First-principles data

PET-OMAD-S (machine-learned potential) predicts that Ge₅NbSiTi₂ (C2) has an E_f of -0.52 eV atom⁻¹.
rVV10 gives CoMn₂O₄S₂ (Cm) (+0.8% [010] uniaxial strain) a net spin moment of 0.56 μB/atom.
HSE gives CTe₂ (Pa3̄) a calculated lowest direct band-gap energy E_dir of 1.894 eV and a m_h* (harmonic average over directions) of 0.651 m_e.
GGA-PBEsol predicts that LiNbO3-type O₃SnZn (uniaxial strain ∥ [11̄00]: +3.6%, transverse dimensions constant) has a m_h* (harmonic average over directions) of 2.930 m_e, an E(ε) − E(0) of 12.80 meV per atom and a σ (uniaxial, tension positive) of 10.15 GPa.
r²SCAN predicts that AsS (C2/c) has a calculated lowest direct band-gap energy E_dir of 1.779 eV.
PET-MAD-S 1.6 (machine-learned potential) gives InSbTe₂ (C2/m) a bulk modulus K of 24 GPa.
r²SCAN predicts that cubic S₂Ti (+1.12% shear, axes [001] and [110]) has an E(ε) − E(0) of 0.287 meV per atom and a shearing stress of 0.455 GPa.
DSH predicts that C16H6Cl2N4 (P21/c) (at 3 GPa) has a calculated lowest direct band-gap energy E_dir of 3.030 eV.
GGA-PBEsol predicts that Ga₃GeNi₄ (R3) has an E_f of -0.43 eV atom⁻¹.
SevenNet-0 (machine-learned potential) gives C₂SiZr (R3m) a modulus of rigidity (Hill average) of 50.52 GPa, an E_Hill of 138.8 GPa, an elastic tensor component C11 of 285.0 GPa, an elastic tensor component C12 of 137.4 GPa, an elastic tensor component C13 of 120.6 GPa and an elastic tensor component C33 of 320.0 GPa.
LDA gives FeNiPt₂ (P4/mmm) (+6.75% shear, axes [110] and [001]) an electronic DOS in a window of about ±0.2 eV centered on the Fermi energy of 1.075 states/eV per atom, a mean Fermi speed of 2.903 10⁵ m/s, a spin polarisation in the vicinity of the Fermi level of -49.48 %, a largest single-site spin moment (m_max) of 2.920 Bohr magnetons, an E(ε) − E(0) of 25.05 meV per atom and a shearing stress of 9.217 GPa.
MN15-L gives Ga4SbN3 (P63mc) a calculated band gap of 0.00 eV.
GGA-PBEsol predicts that GeO₈Si₃ (Cmmm) (remark: without LO-TO splitting) has a highest phonon wavenumber at q = 0 (without LO–TO splitting) of 900 cm^-1.
r²SCAN gives Au₅Pd (C2/m) an E_f of -0.06 eV atom⁻¹.
GGA-PBEsol predicts that AlMo₃Nb₃Ta (R3) has an average volume per atom of 16.4 Å3/atom.
MN12-SX gives TaCr2 (Fd-3m) a calculated band gap of 0.00 eV.
AM05 gives CNNbTa (R3̄m) (+3.6% [0001] uniaxial strain) an electronic DOS in a window of about ±0.2 eV centered on the Fermi energy of 0.287 states/eV per atom.
GGA-PBEsol predicts that CoGaRuZr (F4̄3m) has an average volume per atom of 14.2 Å3/atom.
LDA gives PdS (P6₃/mmc) (+1% biaxial strain parallel to (0001)) a min. optical phonon freq. at Γ (imag. as negative) of 88.64 cm^-1.
PET-OMat-S (machine-learned potential) gives BeHg₃STe₃ (Amm2) a min. optical phonon freq. at Γ (imag. as negative) of 18.40 cm^-1.
GGA-PBEsol predicts that B₃Hf₂Nb₂ (C2/m) (+1% biaxial strain parallel to (001)) has an average volume per atom of 14.6 Å3/atom.
GGA-PBEsol gives Al₂Ta₂TiW₃ (Pm) an electronic DOS in a window of about ±0.2 eV centered on the Fermi energy of 1.069 states/eV per atom.
HSE gives LaSb (P6₃/mmc) an electronic DOS in a window of about ±0.2 eV centered on the Fermi energy of 0.105 states/eV per atom.
r²SCAN predicts that Al₄N₃P (Amm2) has an E_f of -1.12 eV atom⁻¹.
HSE predicts that MgO₃V (Cmcm) has a maximum distance from O to its first-shell neighbors of 2.045 Å.
N12 predicts that BaPbSr (P4/nmm) has an average volume per atom of 43.5 Å3/atom.
rev-vdW-DF2 gives S₂Se₂VZr (P3̄m1) (+2% equibiaxial strain in (0001), other strain components zero) a net spin moment of 0.17 μB/atom.
GGA-PBEsol predicts that L12 InPt₃ (-1.6% [110] uniaxial strain) has an average volume per atom of 15.8 Å3/atom. When unstrained InPt3 (Pm-3m) is measured, the volume is 15.86 Å³/atom (diffraction).
GGA-PBEsol predicts that AlHf₅Zn₄ (P4/mmm) (remark: without LO-TO splitting) has a highest phonon wavenumber at q = 0 (without LO–TO splitting) of 287 cm^-1.
PBEsol+DMFT gives Fe₃Ni (Immm) (under 8 GPa) a max. long-lived d moment (PM state) of 1.767 Bohr magnetons and a largest instantaneous d-electron local moment of 2.335 Bohr magnetons.
HSE gives Bi₃Ga₄InP₂ (Imm2) a calculated band gap of 0.00 eV.
rVV10 predicts that ScSe₃Si (P3̄1m) has a min. optical phonon freq. at Γ (imag. as negative) of 70.86 cm^-1.